DFT results

MoCu intermetallic (space group P4/mmm), niobium substitutional on molybdenum (Nb_Mo), 1/16 substitution by r2SCAN+rVV10 => energy of substitution -0.3 eV
La₄Cu₄O₄SSe₃ (space group P4mm), neutral oxygen vacancy (V_O), 32 atoms per supercell by HSEsol+SOC => calculated largest energy gap near the Fermi level 1.290 eV, calculated HOMO-LUMO gap 0.970 eV
KTlSe₃ (potassium thallium selenide) (space group Cmc2₁), (1 1 0) surface plane, d_slab = 6.0 Å by PET-MAD-S 1.6+D3(BJ) (machine-learned potential) => specific surface energy 0.3 J m-2
Ba₃Nb₂TiO₉ (barium niobium titanium oxide) (space group P3̄m1) by HSE06 => density of electronic states g(E) within roughly 0.4 eV on either side of the Fermi level 0.188 states/eV per atom
Hf3Zr2S2Se8 (space group Cm), sheet, 1 layer by r2SCAN+rVV10 => energy of cleavage 0.3 J m-2
CrRu₃ intermetallic (space group P6₃/mmc), (0001) surface plane, d_slab = 6.3 Å by r2SCAN (remark: doubtful) => density of electronic states g(E) within roughly 0.2 eV on either side of the Fermi level 0.930 states/eV per atom, spin polarisation in the vicinity of the Fermi level -5.25 %, maximum local spin moment 3.231 Bohr magnetons
rhombohedral In₂O₃, gold substitutional on indium (Au_In), 3.57% Au doping by PBE0 => calculated largest energy gap near the Fermi level 2.358 eV, calculated HOMO-LUMO gap 2.358 eV, total spin moment per cell 2 Bohr magnetons, maximum local spin moment 0.951 Bohr magnetons [measured: undoped In2O3 (corundum type, R-3c): band gap 3.0 eV (approximate)]
Hf₃N (hafnium nitride) (space group R3̄c), (112̄0) surface plane, d_slab = 11.0 Å by r2SCAN+SOC (remark: doubtful: it includes the strain energy of another functional's geometry) => specific surface energy 2.7 J m-2
TaIr (space group Pmma), (100) surface, 20.6 Å film by SevenNet-0 (machine-learned potential) => specific surface energy 1.6 J m-2
Ag3AsS4 (space group I-42m), (100) surface, 14.1 Å film by r2SCAN => EA 5.0 eV
TaMo₄Se₁₀ (tantalum molybdenum selenide) (space group P1), antimony substitutional on molybdenum (Sb_Mo) (site 3 of 4), 1/8 substitution by r2SCAN+D3(BJ) => density of electronic states g(E) within roughly 0.4 eV on either side of the Fermi level 0.252 states/eV per atom
Nb8CN4 (space group P4/mmm) by PET-MAD-S 1.6 (machine-learned potential) => bulk modulus B 237 GPa
NiTl₂PbO₆ (nickel thallium lead oxide) (space group C2), neutral oxygen vacancy (V_O) (site 2 of 3), 30 atoms per supercell by PBEsol+DMFT => highest long-lived on-site d-electron moment in the paramagnetic (PM) phase 1.821 Bohr magnetons, largest equal-time local magnetic moment of any d shell 1.887 Bohr magnetons
Y₄ScAs₅ (yttrium scandium arsenide) (space group I4/m), (0 0 1) surface plane, d_slab = 8.5 Å by LDA (remark: doubtful) => WF 4.1 eV
post-perovskite MgGeO3 (space group Cmcm) by vdW-DF2 => calculated bandgap energy 1.9 eV [measured: MgGeO3 (Pbca): optical gap 5.68 eV (polycrystal, 295 K, diffuse reflectance)]
Y₃Ag₃Ga₈ intermetallic (space group C2/m) by HSE06 => density of electronic states g(E) within roughly 0.4 eV on either side of the Fermi level 0.224 states/eV per atom
HfAs (hafnium arsenide) (space group Cmcm), (0 0 1) surface plane, d_slab = 10.9 Å by r2SCAN => specific surface energy 1.9 J m-2
Ni₅Cu₃In₄ intermetallic (space group P3m1), gold substitutional on copper (Au_Cu) (next to 5 In and 9 Ni), 1/9 substitution by r2SCAN+rVV10 => energy of substitution 0.2 eV
MoRuAl₄ intermetallic (space group Cmmm), cadmium substitutional on aluminum (Cd_Al) (next to 9 Al, 2 Mo and 3 Ru), 1/24 substitution by r2SCAN => density of electronic states g(E) within roughly 0.4 eV on either side of the Fermi level 0.765 states/eV per atom
Ba₃Zn₂Sn₄ intermetallic (space group C2/m) by PBEsol => a 12.85 Å, b 4.686 Å, c-axis length 9.484 Å, density 5.960 g cm⁻³, average nearest-neighbour interatomic distance 2.929 Å, β angle of the conventional unit cell 96.91 °
Nb₂Ru intermetallic (space group I4/mmm), neutral nitrogen interstitial defect (Nᵢ), 27 atoms per supercell by r2SCAN => density of electronic states g(E) within roughly 0.4 eV on either side of the Fermi level 0.776 states/eV per atom
Nb₃WMo₂ intermetallic (space group Imma), (0 0 1) surface plane, d_slab = 6.8 Å by r2SCAN+SOC => calculated bandgap energy 0.0 eV
Ti₄Si₃Ge (space group P2/m), neutral antisite titanium on the silicon sublattice (Ti_Si) (site 3 of 3), 32-atom supercell, referenced to the pure elements by r2SCAN+D3(BJ)-ATM => defect formation energy 0.6 eV
TiTaAl₄ intermetallic (space group Cmcm), (0 1 0) surface plane, d_slab = 12.2 Å by HSE06 (remark: doubtful) => density of electronic states g(E) within roughly 0.2 eV on either side of the Fermi level 0.296 states/eV per atom